First-principles data

zinc diphosphide [Pna2_1, No. 33]
functional: DFT (LDA)
incompressibility: 83 GPa
lab value: ZnP2 (P43212): bulk modulus = 62.91 GPa (listed as experimental)

Ti2RhN [R-3m]
functional: BEEF-vdW
ab-plane ρ × λ: 6.873 10⁻¹⁶ Ω m²
ρ0λ along c: 17.18 10⁻¹⁶ Ω m²

Pb2NiF6 [P-3, No. 147]
functional: rVV10
net spin moment: 0.22 μB per atom

skutterudite iridium triantimonide, (111) in-plane biaxial strain of -2.4%
functional: PET-MAD-S 1.6 (machine-learned potential)
energy difference ΔE with respect to the unstrained lattice: 16.31 meV/atom
average in-plane normal stress (+ tensile, − compressive): -4.477 GPa

FrKTiCl6 [F-43m, No. 216]
functional: DFT-PBEsol
incompressibility: 12 GPa

TaRh4Al5 [P4/mmm]
functional: DFT-PBEsol
remark: without LO-TO splitting
highest optical phonon frequency at Γ: 404 1/cm

GeSb2S2Te2 [R3m, No. 160]
functional: optB88-vdW
arithmetic mean of the Voigt and Reuss shear moduli: 21.00 GPa
Young's modulus (Voigt–Reuss–Hill average): 52.49 GPa
second-order elastic constant C11: 83.46 GPa
second-order elastic constant C12: 25.46 GPa
second-order elastic constant C13: 22.83 GPa
second-order elastic constant C33: 35.07 GPa

Sr2ScNbO6 [Fm-3m, No. 225], at the lattice parameters of Ba2ScNbO6
functional: DFT (r2SCAN)
calculated direct band gap: 3.152 eV

TaVCo2Sb2 [P-4m2]
functional: DFT (r2SCAN)
lowest zone-center optical phonon frequency (negative if imaginary): 74.21 1/cm

ZrRuAl2 [F-43m]
functional: DFT-PBEsol
remark: without LO-TO splitting
highest optical phonon frequency at Γ: 342 1/cm

ordered Rb2Se0.5S2.5 [Cm, No. 8]
functional: DFT (r2SCAN)
remark: without LO-TO splitting
highest optical phonon frequency at Γ: 459 1/cm

InPOTeSe2 [P1, No. 1]
functional: SevenNet-l3i5 (machine-learned potential)
remark: without LO-TO splitting
highest optical phonon frequency at Γ: 919 1/cm

magnesium sulphate [Pmn2_1, No. 31]
functional: PET-OMAD-S (machine-learned potential)
cell volume per atom: 10.8 Å^3/atom
lab value: MgSO4 (Pnma): volume = 11.35 Å³/atom (293 K, diffraction)

CdHe2TiF6 [Fm-3m, No. 225]
functional: HLE16
average high-frequency dielectric constant: 2.101
static refractive index n(0) averaged over directions: 1.450
extraordinary minus ordinary refractive index: 0.000

Rb2CdF2I2 [I4/mmm], -0.5% biaxial strain in the (001) plane
functional: CAM-B3LYP
calculated direct band gap: 6.454 eV

GaCl [Cmcm], -0.8% uniaxial strain along [001]
functional: r2SCAN+D3(BJ)
remark: doubtful: it relaxed to a cell whose proportions differ from the given one's by over 8%
lowest zone-center optical phonon frequency (negative if imaginary): 58.55 1/cm

Y2CuO2 [I4/mmm, No. 139]
functional: r2SCAN+D3(BJ)
E_form: -2.52 eV per atom

NiAuBi3 [P2_1/m, No. 11], shear strain of +2.25% between the [010] and [001] directions
functional: DFT (r2SCAN)
⟨dNN⟩: 2.738 Å
shortest Ni nearest-neighbour distance: 2.601 Å
longest Ni–X distance (X = first-shell neighbor): 2.864 Å

Ga2AlPAs2 [I-4m2, No. 119], (001) in-plane biaxial strain of +0.8%
functional: BEEF-vdW
energy difference ΔE with respect to the unstrained lattice: 0.941 meV/atom
average in-plane normal stress (+ tensile, − compressive): 0.887 GPa

CaMgBiI [R-3m]
functional: vdW-DF3-opt1
E_form: -1.14 eV per atom

ordered Cs0.5Rb0.5NaS [P4mm, No. 99]
functional: WC
CBM effective mass: 0.27 m0

NiPt3As8 [R-3, No. 148]
functional: DFT-PBEsol
cell volume per atom: 17.3 Å^3/atom

Y5Mg [P-6m2, No. 187]
functional: hybrid DFT (HSE06)
second-order elastic constant C33: 68.44 GPa
second-order elastic constant C44: 17.23 GPa
ν_VRH: 0.317
longitudinal acoustic velocity (polycrystalline average): 3.850 km s⁻¹
aggregate shear-wave velocity VS: 1.993 km s⁻¹
Debye characteristic temperature from elastic data: 207.7 K

PdAu2Zn2 [R-3m, No. 166], (0001) in-plane biaxial strain of -0.5%
functional: DFT-PBEsol
remark: without LO-TO splitting
highest optical phonon frequency at Γ: 191 1/cm

InAlS3 [C2/m]
functional: r2SCAN+D3(BJ)
cell volume per atom: 23.1 Å^3/atom

antiperovskite La3AlN [Pm-3m, No. 221]
functional: hybrid DFT (HSE06)
remark: doubtful: it includes the strain energy of another functional's geometry
E_form: -0.87 eV per atom

RuGa2 [Fddd], at 1.5 GPa
functional: hybrid DFT (HSE06)
remark: without LO-TO splitting
highest optical phonon frequency at Γ: 300 1/cm

Sr2TaNbF14 [Pm], -1.5% biaxial strain in the (001) plane
functional: DFT-PBEsol
energy difference ΔE with respect to the unstrained lattice: 1.765 meV/atom
average in-plane normal stress (+ tensile, − compressive): -1.411 GPa

MgZn3O4 [P3m1], +2.25% uniaxial strain along [0001]
functional: hybrid DFT (HSE06)
calculated E_gap: 2.85 eV
lab value: Mg0.25Zn0.75O (alloy, wurtzite, P63mc): band gap = 3.8 eV (film, 300 K, optical absorption)

Sc2SbSe [P4/mmm], on the lattice of In2SbSe
functional: DFT-PBEsol
lowest zone-center optical phonon frequency (negative if imaginary): 46.10 1/cm

Al4B2N4AsP [Cm, No. 8]
functional: PET-OMat-S (machine-learned potential)
Debye characteristic temperature from elastic data: 756.9 K

GeSi3 [P-4m2], at 1.5 GPa
functional: DFT-PBEsol
lattice parameter along the a axis: 3.868 Å
c-axis length: 5.460 Å
ρ: 3.188 g/cc
⟨dNN⟩: 2.359 Å
shortest Si nearest-neighbour distance: 2.350 Å
longest Si–X distance (X = first-shell neighbor): 2.385 Å